r2SCAN+rVV10 gives Ta3NbS8 (space group Imm2) (remark: doubtful) a density of states within about 0.4 eV of the Fermi level of 0.598 states/eV per atom.
PBE gives B2 VRu (space group Pm-3m) a density of states within about 0.2 eV of the Fermi level of 1.635 states/eV per atom and a mean Fermi velocity of 2.941 10⁵ m/s.
PET-OMat-S (machine-learned potential) gives Hf$_5$NbN$_6$ (space group C2/m, no. 12) a lowest optical phonon at the zone centre (negative if imaginary) of 103.6 cm⁻¹.
HSE06@PBE gives SrCaZr$_2$O$_6$ (space group I$\bar{4}$2m, no. 121) (+1% uniaxial strain along [001]) a calculated band gap of 5.69 eV.
PET-MAD-S 1.6+D3(BJ) (machine-learned potential) predicts that Al$_4$Se$_3$S (space group P3m1, no. 156) has an elastic constant C44 of 11.64 GPa.
PBEsol predicts that PbGe$_3$Se$_4$ (space group Cm, no. 8) (+2% biaxial strain in the (010) plane, other dimensions held) has a mean distance to the nearest neighbour of 2.693 Å, a shortest distance from Se to its first shell of neighbours of 2.631 Å and a longest distance from Se to its first shell of neighbours of 3.260 Å.
r²SCAN gives Nb3Mo3AgAl (space group Pmm2) (+1.2% uniaxial strain along [010]) a volume of 16.6 Å³/atom.
r²SCAN predicts that TaWCN (space group P3m1, no. 156) has a density of states within about 0.2 eV of the Fermi level of 0.216 states/eV per atom and a mean Fermi velocity of 4.449 10⁵ m/s.
PBEsol gives PbSnSTe (space group R3m, no. 160) a lattice constant a of 4.300 Å, a lattice constant c of 20.98 Å, a density of 7.199 g/cm³ and a mean distance to the nearest neighbour of 2.968 Å.
optB88-vdW predicts that In2GaAlO4 (space group P-31m) (remark: doubtful: it includes the strain energy of another functional's geometry) has a formation energy of -2.03 eV/atom.
mBJ gives ScNbSi2 (space group Pmn21) (+1.2% biaxial strain in the (010) plane) a calculated band gap of 0.00 eV.
PBE+U predicts that NaCrSe$_2$ (space group R$\bar{3}$m, no. 166) (+3% biaxial strain in the (0001) plane) has a magnetic moment of 0.75 μB/atom. Measurements on unstrained NaCrSe2 (R-3m) find a saturation moment per atom of 0.75 μB (single crystal, in a saturating field, 2 K, SQUID magnetometry).